DFT results

| Compound | Space group | Case | Theory | Volume [Å3/atom] | expt. |
|---|---|---|---|---|---|
| VCoO3F2 | #63 | - | PBE+U | 13.0 | - |
| Pt7Ir | #65 | -0.5% biaxial strain in the (001) plane | PET-OMat-S (machine-learned potential) | 15.4 | - |
| NiPtIr2Si4 | #6 | -3% biaxial strain in the (001) plane | PET-OMat-S (machine-learned potential) | 13.9 | - |
| Nb5C2N3 | Immm | - | PET-OMAD-S (machine-learned potential) | 10.8 | - |
| K3TaO8 | I-42m | -1.5% biaxial strain in the (001) plane | DFT-PBEsol | 14.7 | - |
| ordered Sn0.5Ge1.5Pb | #119 | - | MACE-MPA-0 (machine-learned potential) | 30.9 | - |
| Cu3In5Sn3Sb | Amm2 | +1.6% uniaxial strain along [010] | revPBE+D3(BJ) | 23.4 | - |
| wurtzite BAs | P63mc | +1.2% biaxial strain in the (0001) plane | DFT-r2SCAN | 14.0 | unstrained BAs (F-43m): volume = 13.63 Å³/atom (diffraction) |
| AlHf6SiC4 | #187 | - | PET-MAD-S 1.6 (machine-learned potential) | 14.8 | - |
| NaFeO2 (sodium ferrite) | #12 | +1% biaxial strain in the (100) plane | DFT-PBE | 11.0 | unstrained NaFeO2 (Pna21): volume = 13.60 Å³/atom (diffraction) |
| Mn2CaGe2 | #139 | - | MACE-MPA-0 (machine-learned potential) | 17.5 | volume = 18.92 Å³/atom (diffraction) |
| AgIn | P4/mmm | started as Cmmm | DFT-r2SCAN | 20.4 | - |
| Cd3SeTe2 | #44 | - | DFT-PBEsol | 31.8 | - |
| Al4Se3S | Pm | - | PBE+D3(BJ) | 23.8 | - |
| BaCaAl8 | Cmmm | - | DFT-PBEsol | 21.9 | - |
| ordered W0.6Mo0.4Si2 | #69 | +3% uniaxial strain along [100] | PET-MAD-S 1.6 (machine-learned potential) | 13.6 | - |